Computed values

Calculations on the (111) surface of Zr₂ReIn [Fm3̄m] with r2SCAN yield an E_surf of 1.7 J m-2.

Calculations on V₂MnNi [Fm3̄m] (double counting: fixed, bands: pbesol, kelvin: 600) with PBEsol+DMFT at 600 K with a fixed double counting, paramagnetic yield a band gap of the paramagnetic state from DMFT of 0.0 eV, a mass enhancement m*/m from DFT+DMFT of 1.41, a linear specific-heat coefficient γ (DMFT, per f.u.) of 15.5 mJ/(mol K²), a long-time local moment from DMFT of 0.34 Bohr magnetons and a largest equal-time local moment ⟨m_z²⟩^(1/2) from dynamical mean-field theory (DMFT) of 1.94 Bohr magnetons.

Calculations on AgCuFeO₄ [C2/m] with r2SCAN+U yield a formation energy per atom of -0.8 eV/atom.

Calculations on KGdS₂ [R3̄m] with r2SCANh yield an Eg (r2SCANh) of 3.32 eV and a ΔEg (smallest vertical gap minus band gap, r²SCANh) of 0.00 eV. In experiments on KGdS2 (R-3m), the optical gap is 3.76 eV (at room temperature, from photoluminescence excitation spectra, on an Eu-doped single crystal).

With r2SCAN+rVV10, we obtain for the (101̄0) surface of Sr₃TlN [P6₃/mmc] a work function of 3.1 eV.

With r2SCAN, we obtain for PuNi3-type YNi₃ a volume per atom of 14 Å^3/atom. As measured, it has a volume of 14.57 Å³/atom (diffraction).

Calculations on LiNi2H3P4O14 [Cc] with r2SCAN+U (remark: the magnetic order is undecided) yield a largest local moment of 1.74 Bohr magnetons, a magnetization of 0.18 T and a magnetic energy difference ΔE = E_other − EFM (lowest-energy other order) of 0.0 meV per magnetic atom.

Calculations on rock-salt CaSe [Fm3̄m] with r2SCAN yield a bulk modulus K of 52 GPa. Experimentally, it has a bulk modulus of 52 GPa (298 K, isothermal).

Calculations on YFe₂Si₂ [I4/mmm] with r2SCAN yield a modulus of rigidity of 73 GPa and an elastic modulus of 183 GPa.

Calculations on the (110) surface of Ti₆Fe₇Al₁₆ [Fm3̄m] with r2SCAN yield an E_surf of 1.9 J m-2.

With r2SCAN, we obtain for the (131) surface of Sc₄SiS₂ [Cmc2₁] an E_surf of 1.1 J m-2.

With r2SCAN+rVV10, we obtain for BaBe₂N₂ [I4/mcm] a modulus of rigidity of 65 GPa and an elastic modulus of 162 GPa.